First-principles data

| Compound | Space group | Case | measured | Method | Remark | Result |
|---|---|---|---|---|---|---|
| CaTiO3 | No. 148 | - | CaTiO3 (Pnma): band gap 3.62 eV | HSEsol | - | theoretical band gap 5.39 eV |
| TiMoSe4 | P-6m2 | - | - | PBE+D3(BJ) | doubtful | density of states within about 0.2 eV of the Fermi level 0.228 states/eV per atom |
| K2NaCl3 | No. 139 | -3% biaxial (001) strain at constant perpendicular cell length | - | vdW-DF-cx | - | hole mass (harmonic mean over directions) 1.708 m_e; energy relative to the unstrained cell 9.301 meV/atom; mean in-plane stress, positive in tension -1.901 GPa |
| MgLi2 | No. 227 | - | - | DFT (PBE) | - | volume 19.8 Å³/atom |
| CuZnCr4O8 | I-4m2 | - | - | DFT-LDA | doubtful: it includes the strain energy of another functional's geometry | energy of formation -2.06 eV/atom |
| FeCo2Ni4Zn | Pmm2 | - | - | DFT (PBEsol) | - | theoretical band gap 0.00 eV |
| NbMo3N4 | No. 10 | - | - | rSCAN | - | theoretical band gap 0.00 eV |
| MnTiO3 | No. 161 | -3% (0001) biaxial strain | unstrained MnTiO3 (R3c): ordered moment 3.9 μB (for Mn, at 2 K, by neutron diffraction) | r2SCAN meta-GGA | - | largest spin moment on one atom 4.360 μB; energy relative to the unstrained cell 22.00 meV/atom; mean in-plane stress, positive in tension -10.92 GPa |
| alpha-MnS | Fm-3m | - | highest zone-centre phonon 185 cm⁻¹ (rock salt, infrared reflectance) | DFT (PBE) | not the ground state; without LO-TO splitting | top optical phonon 221 cm-1 |
| rock-salt CrN | No. 225 | - | volume 8.92 Å³/atom (diffraction) | DFT (PBE) | not the ground state; doubtful | volume 9.0 Å³/atom |
| Au5HBr4 | No. 139 | - | - | r2SCAN+D3(BJ) | - | energy of formation -0.02 eV/atom |
| Ti4CoNi3Si4 | No. 6 | - | - | WC | - | density of states within about 0.4 eV of the Fermi level 0.640 states/eV per atom |
| BaCaZr2O6 | No. 38 | - | - | SevenNet-0 (machine-learned potential) | - | lowest optical phonon at the zone centre (negative if imaginary) -90.75 cm⁻¹ |
| MgZn2O3 | Imm2 | - | - | DFT (PBEsol) | - | energy of formation -1.89 eV/atom |
| SnGe | No. 51 | - | - | DFT (PBEsol) | doubtful | density of states within about 0.2 eV of the Fermi level 0.098 states/eV per atom |
| MnFeF4 | - | ultrathin sheet | - | DFT (PBEsol) | - | density of states at the Fermi level 1.098 states/eV per atom; spin polarisation near the Fermi level -100 % |
| MgY4ScOs2 | No. 166 | pressure: 1.5 GPa | - | DFT (PBE) | - | theoretical band gap 0.00 eV |
| β-Sn | - | +1.5% (001) biaxial strain | - | DFT (PBEsol) | - | density of states within about 0.2 eV of the Fermi level 0.476 states/eV per atom; mean Fermi velocity 12.83 10⁵ m/s; energy relative to the unstrained cell 3.695 meV/atom; mean in-plane stress, positive in tension 1.584 GPa |
| YScGaN3 | No. 156 | -2% (0001) biaxial strain | - | DFT (PBE) | - | strain normal to the (0001) plane 0.975 % |
| Cs2SBrF6 | No. 225 | - | - | optB88-vdW | - | volume 20.8 Å³/atom |
| CsKGe2Br6 | No. 6 | -2% [100] uniaxial strain | - | rev-vdW-DF2 | doubtful | hole mass (harmonic mean over directions) 2.244 m_e |
| Pb2ScVO6 | P4/mmm | - | - | r2SCAN meta-GGA | doubtful: it includes the strain energy of another functional's geometry | energy of formation -2.25 eV/atom |
| Cd4SSeTe2 | Pm | +1% uniaxial strain along [010], other dimensions held | - | Stillinger-Weber (force field) | - | energy relative to the unstrained cell 0.749 meV/atom; uniaxial stress, positive in tension 0.810 GPa |
| Rb3NbO8 | No. 121 | - | - | HSE06@PBE | - | theoretical smallest direct gap 5.351 eV |
| Pt2TeSe3 | No. 10 | - | - | r2SCAN meta-GGA | doubtful | density of states within about 0.4 eV of the Fermi level 0.234 states/eV per atom |
| HfZrCrN3 | No. 107 | - | - | DFT-LDA | - | density of states within about 0.2 eV of the Fermi level 0.350 states/eV per atom; spin polarisation near the Fermi level 4.28 %; largest spin moment on one atom 2.534 μB |
| ZrTiO4 | Cm | +3% biaxial strain in the (001) plane, other dimensions held | - | DFT (PBEsol) | - | mean distance to the nearest neighbour 1.914 Å; shortest distance from O to its first shell of neighbours 1.762 Å; longest distance from O to its first shell of neighbours 2.425 Å |
| HfCo2 | No. 227 | pressure: 6 GPa | - | DFT-LDA | - | density of states within about 0.2 eV of the Fermi level 1.216 states/eV per atom |
| PbS | Fm-3m | on the lattice of PbSe | unstrained PbS (alpha, rock salt (B1), Fm-3m): bulk modulus 51 GPa (angle-dispersive powder XRD in DAC) | PET-OMat-S (machine-learned potential) | - | bulk modulus 29 GPa |
| Cd2SeTe | No. 31 | - | - | HSE06@PBE | - | theoretical smallest direct gap 1.034 eV |
| SiGe | No. 160 | - | - | PBE0 | - | theoretical smallest direct gap 1.690 eV |
| rutile MnF2 | No. 136 | - | ordered moment 5.04 μB (for Mn, the spin part alone, by magnetic x-ray diffraction) | r2SCAN meta-GGA | - | largest spin moment on one atom 4.216 μB |